DFT results

Crystal & Space group & System & Method & Result & experiment \\
\hline
Sm6NpO12 & R-3 & - & r²SCAN & phonon mean free path at 50% cumulative lattice thermal conductivity at 300 K (BTE, r2SCAN) 48.1 nm; four-phonon scattering rate of heat-carrying phonons normalized to their total rate at 300 K (Boltzmann equation, r2SCAN functional) 8.1 %; ratio of polycrystalline to single-crystal lattice thermal conductivity for 50 nm grains at 300 K in r2SCAN 54.6 % & - \\
HfRhZn & Cmcm & - & r²SCAN+rVV10 & net magnetization 0.00 μ_B/atom & - \\
Pb3TiO5 & P4/nmm & - & r²SCAN+rVV10 & calculated density 8.40 g/cm3; formation energy with respect to competing phases 117 meV atom⁻¹; cohesive energy of the solid 5.06 eV/atom & - \\
tungsten(VI) oxide & P21/c & temperature: 300 & HSE06 & lattice thermal conductivity along the most conductive direction at 300 K from the Boltzmann transport equation with HSE06 10.23 W/mK; isotopically pure mean κ_L at 300 K (HSE06, BTE) 7.88 W/mK; τ_4ph⁻¹/τ_tot⁻¹ for heat-carrying phonons at T = 300 K (HSE06, Boltzmann equation) 8.7 %; phonon MFP at 50% of cumulative κ_L at 300 K from the HSE06 Boltzmann transport equation 8.8 nm; κ_ph(300 K) along a from HSE06 Boltzmann transport calculations 10.23 W/mK; bb component of the lattice thermal conductivity tensor at 300 K (BTE with HSE06 force constants) 8.22 W/mK & - \\
Co3Al2Si & P4/mmm & - & r²SCAN & intermediate principal plasma energy normalized to the largest 1; fraction of incident solar radiation absorbed by a flat surface 49 %; visible light transmittance of a film 200 nm thick 0.00 %; −Re(ε)/Im(ε) at a wavelength of 555 nm 0.00; R at 555 nm 41 %; reflectance contrast between polarisations at 555 nm 3 points & - \\
Fe3Ni13 & Im-3m & - & r²SCAN & shear elastic modulus 106 GPa; Young's modulus 272 GPa & - \\
TiFe6Al6 & Immm & - & r²SCAN & bulk modulus B_0 137 GPa & - \\
Ti4TaC4 & I4/m & - & Eliashberg theory (on r²SCAN's linear response, with PBEsol's spin-orbit correction) & Sommerfeld coefficient γ (r2SCAN, SOC-corrected where applicable) 13.81 mJ/(mol K²); superconducting transition temperature from anisotropic Eliashberg theory in r2SCAN, including any correction for spin-orbit coupling 1.7 K; electron-phonon coupling constant 0.47; T_c (isotropic Migdal–Eliashberg) 1.4 K; spread of the SC gap Δ(k) over the FS (r2SCAN, incl. any SOC correction) 62 %; intrinsic London penetration depth from r²SCAN, with any correction for spin-orbit coupling 65 nm & - \\
La3ScS6 & R-3 & - & r²SCAN+rVV10 & net magnetization 0.00 μ_B/atom & - \\
(011)-oriented HgC4F6 surface & P-1 & - & r²SCAN+rVV10 & surface formation energy 0.13 J/m^2 & - \\
SrTa8O14 & Pbam & - & r²SCAN's bands fitted to HSE06's (with spin-orbit coupling) & HSE06+SOC band gap of the bands used 1.02 eV & - \\
rutile titania & P42/mnm & - & a symmetry test for piezoelectricity & max. k_t² 0.0 %; d_33,max 0.0 pC/N; abs(d_33) 0.0 pC/N; maximum longitudinal piezoelectric stress coefficient 0.00 C m⁻²; maximum e31,f 0.00 C m⁻²; g_33,max 0.0 mV m/N & - \\
Hf4Al3 & P6/mmm & - & a learned potential, quasi-harmonic to first order, on a structure that the potential relaxed and DFT didn't & average linear thermal expansion coefficient at 300 K (machine-learning potential) 8.3 ×10⁻⁶ K⁻¹; mean linear thermal expansion coefficient from 300 to 1000 K predicted by a machine-learning potential 8.7 ×10⁻⁶ K⁻¹; thermodynamic Grüneisen parameter at 300 K computed with a machine-learned interatomic potential 1.49; thermal pressure coefficient at 300 K from a machine-learning potential 3.00 MPa/K; linear thermal expansion coefficient along the a axis at 300 K from a machine-learning potential 7.3 ×10⁻⁶ K⁻¹; MLIP-predicted axial thermal expansion coefficient α_b at 300 K 7.3 ×10⁻⁶ K⁻¹ & - \\
Mg6SeS5 & C2/m & - & r²SCAN & a-axis lattice thermal conductivity at 300 K (r2SCAN, phonon BTE) 6.44 W/mK; b-axis κ_l at T = 300 K obtained by solving the BTE with the r²SCAN functional 6.08 W/mK; phonon thermal conductivity along the c axis at 300 K from r2SCAN Boltzmann transport calculations 6.49 W/mK; phonon mean free path at 50% cumulative lattice thermal conductivity at 300 K (BTE, r2SCAN) 41.4 nm; direction-averaged phonon thermal conductivity of the isotopically pure crystal at 300 K from the Boltzmann transport equation with r2SCAN 6.39 W/mK; four-phonon scattering rate of heat-carrying phonons normalized to their total rate at 300 K (Boltzmann equation, r2SCAN functional) 10.5 % & - \\
BaCu2GeS4 & P3121 & - & r²SCAN & theoretical bandgap 1.46 eV & band gap = 2.49 eV (UV-vis diffuse reflectance) \\
ZrSnO4 & Cmmm & - & DD-r²SCANH with spin-orbit coupling & E_g^dir − E_g (DD-r2SCANH) 0.00 eV & - \\